Simulation summary

Within spline MEAM (force field), Ta (space group Im-3m) is found to have a volume per atom of 18 Å3/atom. In experiments on Ta (Im-3m), the volume is 18.01 Å³/atom (diffraction).

In₇GaP₂As₆ (space group Pmm2) (-1% biaxial strain in the (001) plane) was studied in PET-OMat-S (machine-learned potential), where its volume per atom equals 28 Å3/atom.

Within rev-vdW-DF2, Ge₂Bi₂S₂Te₃ (space group R3m) (+0.8% biaxial strain in the (0001) plane) is found to have an average electron effective mass of 0.21 mₑ.

Within rVV10, Zr₄Te₅S₃ (space group Cm) is found to have a formation energy of -1.1 eV atom⁻¹.

ZrW₂ (space group P6₃/mmc) (on the lattice of TiW2) was studied in DFT (PBEsol), where its stiffness matrix element C33 equals 433.1 GPa, its stiffness matrix element C44 equals 77.06 GPa, its Poisson's ratio (Voigt–Reuss–Hill average) equals 0.352, its polycrystalline longitudinal elastic wave velocity v_l equals 5.309 km/s, its aggregate shear-wave velocity V_S equals 2.537 km/s and its θ_D from the mean sound velocity equals 331.0 K.

Mg₂HfBiO₆ (space group R3) (-2.4% biaxial strain in the (0001) plane) was studied in rSCAN, where its D(E) averaged from about 0.2 eV below to about 0.2 eV above E_F equals 0.480 states/eV per atom.

Within r2SCAN meta-GGA, NbW₂Mo₄ (space group C2/m) (+1.6% uniaxial strain along [001]) is found to have a lattice parameter a of 18.18 angstrom, a lattice constant b of 4.471 angstrom, a c-axis lattice parameter of 2.796 angstrom, a ρ_calc of 12.40 g/cc, a mean nearest-neighbour (NN) spacing of 2.720 angstrom and a shortest Mo nearest-neighbour distance of 2.703 angstrom.

Zr2TiCN2 (space group P3m1) (+3.6% shear strain between [0001] and [1-100]) was studied in DFT (PBEsol), where its D(E) averaged from about 0.2 eV below to about 0.2 eV above E_F equals 0.319 states/eV per atom, its E(ε) − E(0) equals 8.919 meV atom⁻¹ and its shear stress component equals 6.914 GPa.

Within TM, LaPtAlGe (space group Cmcm) (+2% uniaxial strain along [010]) is found to have a D(E) averaged from about 0.2 eV below to about 0.2 eV above E_F of 0.601 states/eV per atom.

Within mBJ, B1 ZnO is found to have a calculated E_gap of 2.8 eV. As measured, ZnO (P63mc) has a band gap of 3.44 eV (0 K, direct).

Within PET-OMat-S (machine-learned potential), MoRuCoAl (space group Pmmm) is found to have a formation energy of -0.2 eV atom⁻¹.

RbSrRhF₆ (space group F4̄3m) was studied in DFT (PBEsol), where its volume per atom equals 14 Å3/atom.

Ba₂WInO₆ (space group Fm3̄m) was studied in rSCAN, where its formation energy equals -2.6 eV atom⁻¹.

ZnNbVO₆ (space group Cm) was studied in DFT-LDA, where its m_h* (harmonic average over directions) equals 1.674 mₑ.

Ru2FeAl (space group Fm-3m) (spins tetrahedral) was studied in HSE06 hybrid DFT (remark: doubtful), where its total energy with respect to the ferromagnetically initialised state equals 83.81 meV per Fe atom.

Within DFT (PBEsol), ZrMnGe (space group I4/mmm) (+0.75% uniaxial strain along [001]) is found to have a mean transverse strain ε_trans of -0.200 %.

C10H6S2 (space group P-1) was studied in r²SCAN+D3(BJ), where its volume per atom equals 11 Å3/atom. Measurements on C10H6S2 (P-1) find a volume of 11.80 Å³/atom (298 K, diffraction).

Within DFT (PBEsol), Si₃Cr₂C₂N₃ (space group R3m) (at 16 GPa) is found to have a volume per atom of 8 Å3/atom.

Within PET-OMat-S (machine-learned potential), USb₂ (space group Pnma) is found to have a volume per atom of 27 Å3/atom. Experiment gives USb2 (P4/nmm) a volume of 26.59 Å³/atom (diffraction).

Within HSE06 hybrid DFT, GaAl₄N₅ (space group Imm2) is found to have a calculated E_gap of 4.4 eV.

Within PET-OMat-S (machine-learned potential), CoPtAs (space group P4/nmm) is found to have a volume per atom of 14 Å3/atom.

Within OFR2, TaP (space group I41md) (-0.8% uniaxial strain along [110]) is found to have an E(ε) − E(0) of 1.269 meV atom⁻¹ and a uniaxial stress (+ tensile, − compressive) of -3.145 GPa.

Within r²SCAN+D3(BJ), Ti₂PtSe₆ (space group C2/m) (at 3 GPa) is found to have a volume per atom of 21 Å3/atom.

CoCu4In3 (space group P3m1) was studied in MACE-MPA-0 (machine-learned potential), where its stiffness matrix element C11 equals 71.00 GPa, its stiffness matrix element C12 equals 68.70 GPa, its stiffness matrix element C13 equals 71.74 GPa, its stiffness matrix element C33 equals 105.8 GPa and its stiffness matrix element C44 equals -38.92 GPa.